BEEF-vdW predicts that Cs2AuBr (space group P4/mmm) has an E_form of -1.2 eV atom⁻¹. PBEsol gives CeZrPd₂Sb₂ (space group C2/m, #12) ([11-20] axis strained uniaxially by -3%) a total magnetic moment per atom of 0.0 μB/atom. PBEsol0 predicts that KIrS₂ (space group P-3m1, #164) has a lowest optical phonon frequency at Γ (imaginary shown as negative) of 103.3 cm^-1. HLE17 gives half-Heusler HfRhAs (space group F-43m, #216) a harmonic average of the effective mass of holes over crystal directions of 0.217 mₑ. PET-OMat-S (machine-learned potential) gives Cu₂TlAlS₄ (space group I-42m, #121) an arithmetic mean of the Voigt and Reuss shear moduli of 27.23 GPa, a VRH Young's modulus of 71.74 GPa, a C11 of 86.77 GPa, a C12 of 55.52 GPa, a C13 of 54.41 GPa and a C33 of 87.47 GPa. r2SCAN gives Li₂MgBr₄ (space group Cmmm, #65) (shear strain of +1.5% between the [100] and [001] directions) a strain energy of 0.174 meV per atom and a shearing stress (τ) of 0.156 GPa. PBEsol predicts that Ag₂HgSiSe₂Te₂ (space group Fmm2, #42) has a near-Fermi-level density of states (DOS, window half-width ≈ 0.2 eV) of 0.060 states/eV per atom. PBEsol gives Cd4As5P3 (space group P2) an atomic volume of 24 Å^3/atom. HSE06 gives LuInSe₂ (space group Cm, #8) a theoretical bandgap energy of 1.1 eV. r2SCAN predicts that CoPdNi₂ (space group R3m, #160) has an atomic volume of 12 Å^3/atom. HSE06 predicts that TaNb₂W₂Ru (space group Cmmm, #65) has a near-Fermi-level density of states (DOS, window half-width ≈ 0.2 eV) of 0.609 states/eV per atom. Stillinger-Weber (force field) gives HgCd3STe3 (space group Amm2) an atomic volume of 31 Å^3/atom. PBEsol predicts that TlGeSbCl6 (space group P312) has a bulk modulus of 17 GPa. HSE06 predicts that MnIn₂S₂Se₂ (space group P1, #1) (using the MnGa₂S₂Se₂ cell parameters) has a lowest optical phonon frequency at Γ (imaginary shown as negative) of 72.00 cm^-1. OFR2 gives Ni₄AgIn (space group Cmmm, #65) an E_form of 0.1 eV atom⁻¹. PBEsol+U gives SrRhO₆I (space group P312, #149) an atomic volume of 14 Å^3/atom. PET-MAD-S 1.6 (machine-learned potential) predicts that ordered Mg₀.₈Zn₀.₂Te (space group R3m, #160) has a lowest optical phonon frequency at Γ (imaginary shown as negative) of 23.99 cm^-1. PBEsol predicts that AgAlSiSe4 (space group I-4) (-2% uniaxial strain along [001]) has a static εr of 10. MVS predicts that Mg2Cd2ZnS5 (space group I-4m2) has an average electron effective mass of 0.26 mₑ. r2SCAN+rVV10 predicts that HfSnO (space group P3m1, #156) has a near-Fermi-level density of states (DOS, window half-width ≈ 0.2 eV) of 0.260 states/eV per atom and an average Fermi velocity of 7.968 10⁵ m/s. optB88-vdW gives Mg2PbSiSb4 (space group I-4) (-1.6% biaxial strain in the (001) plane) an atomic volume of 33 Å^3/atom. N12 gives CuNiO₂ (space group C2/m, #12) (-1% (001) biaxial strain) a near-Fermi-level density of states (DOS, window half-width ≈ 0.2 eV) of 0.332 states/eV per atom, an average Fermi velocity of 2.456 10⁵ m/s, a DOS spin polarization near EF of 89.49 %, a largest atomic spin magnetic moment of 1.029 Bohr magnetons, a strain energy of 0.941 meV per atom and a mean in-plane stress σ∥ (positive = tensile) of -2.571 GPa. PBEsol gives M-YTaO₄ (space group C2/c, #15) (under 3 GPa) a theoretical bandgap energy of 4.0 eV. As measured, YTaO4 (C2/c) at ambient pressure has a band gap of 5.0 eV (transmittance). RS-DDH gives CaInAlSe₄ (space group I-4, #82) a theoretical bandgap energy of 3.6 eV.